Formula & Space group & System & measured & Functional & Remark & Result \\
\hline
NiCu & P-6m2 & - & - & r²SCAN & doubtful: it includes the strain energy of another functional's geometry & formation energy 0.1 eV per atom \\
AuIn2 & Fm-3m & - & - & PBE & - & density of states within about 0.2 eV of the Fermi level 0.347 states/eV per atom; mean Fermi velocity 11.36 10⁵ m/s \\
VCoNiSi$_{6}$ & I4mm & +3% biaxial strain in the (001) plane & - & PBE & - & lattice constant a 3.732 Å; lattice constant c 18.27 Å; density 4.398 g/cm³; mean distance to the nearest neighbour 2.351 Å; shortest distance from Ni to its first shell of neighbours 2.341 Å; longest distance from Ni to its first shell of neighbours 2.357 Å \\
Al$_{2}$NP & R3m & - & - & LAK & doubtful: it includes the strain energy of another functional's geometry & formation energy -0.8 eV per atom \\
CaGeMoO6 & P312 & - & - & PBE & - & bulk modulus 103 GPa \\
Ti2WPdSi4 & Pm & - & - & r²SCAN & - & density of states within about 0.2 eV of the Fermi level 0.577 states/eV per atom \\
In$_{4}$NSb$_{3}$ & P$\bar{4}$m2 & - & - & PET-MAD-S 1.6 (machine-learned potential) & - & formation energy 0.0 eV per atom \\
Si$_{2}$CSn & Pmm2 & at 5 GPa & - & revTPSS & - & density of states within about 0.2 eV of the Fermi level 0.235 states/eV per atom; mean Fermi velocity 8.660 10⁵ m/s \\
CaH$_{12}$O$_{6}$Br$_{2}$ & P321 & -0.5% uniaxial strain along [0001] & unstrained CaH12O6Br2 (P321): volume = 11.04 Å³/atom (diffraction) & PBEsol & - & volume 10 Å³ per atom \\
hematite (Fe$_{2}$O$_{3}$) & - & spins alternating (10-10) planes & Fe2O3 (α (hematite), R-3c): saturation moment per atom = 0.002 μB (in a saturating field, along perpendicular to [111], weak ferromagnetic moment of canted antiferromagnet) & LAK & - & net magnetic moment 0.0 μB per atom \\
Fe$_{2}$SbPSe$_{6}$ & - & nanosheet & - & HSE06 & - & largest spin moment on one atom 1.427 μB \\
antiperovskite Ca$_{3}$NBi & Pm$\bar{3}$m & - & - & PBE+D3 & - & calculated band gap 0.3 eV \\
AuInSe2 & P3m1 & - & - & r²SCAN & - & density of states within about 0.2 eV of the Fermi level 0.178 states/eV per atom; mean Fermi velocity 3.349 10⁵ m/s \\
FeOCl-type ZrNBr & - & - & - & LAK & - & calculated band gap 2.4 eV \\
wurtzite ZnO & - & - & volume = 11.90 Å³/atom (293 K, diffraction) & r²SCAN & - & volume 12 Å³ per atom \\
beta-Ge$_{3}$N$_{4}$ & - & started as P63 & - & SevenNet-l3i5+D3(BJ) (machine-learned potential) & - & energy relative to the P63/m structure 0.00 meV/atom \\